compound, space group, system, functional, V/N [Å^3/atom], experimental value
LuIn3O4F4, P1, -, r2SCAN meta-GGA, 13, -
Sc3CoAl3Ge2, P-62m, -, HSE06 hybrid DFT, 17, -
VAu3, R-3m, -, HSEsol, 17, -
In2Ga5N7, I-4m2, -, DFT (PBEsol), 12, -
Ba3V2O8, R-3m, uniaxial [1-100] strain of -0.75%, PET-OMAD-S (machine-learned potential), 16, unstrained Ba3V2O8 (R-3m): volume 15.88 Å³/atom (diffraction)
MgIn2Se4, I-42m, -, HSE06 hybrid DFT, 29, -
CdZnTe2, Pmm2, -, HISS, 32, -
Sn7Ge4Si, P3m1, -, DFT (PBEsol), 29, -
Y3LuAl4, Im-3m, -, PET-OMat-S (machine-learned potential), 23, -
BaSrAuAg, F-43m, -, PET-OMat-S (machine-learned potential), 32, -
RbRhF6, R-3m, -, r²SCAN+rVV10, 15, -
MgAl2TiO6, R3, -1.2% uniaxial strain along [0001], MACE-MPA-0 (machine-learned potential), 9, -
PbGe9, Cm, -, HSE12s, 24, -
W3Fe, Cmmm, -, r2SCAN meta-GGA, 15, -
β-LiAl, Fd-3m, -, r²SCAN+D3(BJ)-ATM, 16, -
TaCu5, P4/mmm, -, DFT (PBEsol), 12, -
Cd3ZnSTe3, P3m1, -, r2SCAN meta-GGA, 31, -
Cs4AuCuAs2, C2/m, -, PET-OMat-S (machine-learned potential), 37, -
AgHg2GaS4, I-42m, -, DFT-LDA, 23, -
Li2InBS4, I-4, -, MACE-MPA-0+D3(BJ) (machine-learned potential), 18, -
Mn2Fe3, Fmmm, under 12 GPa, DFT (PBEsol), 10, -
Ag3In, Pmm2, -, DFT (PBEsol), 18, Ag3In (Pm-3m): volume 17.79 Å³/atom (diffraction)
Ba2Bi2O5, P4/mmm, -, r2SCAN meta-GGA, 18, -
BaPtZn2Ge, I4mm, -, r2SCAN meta-GGA, 21, -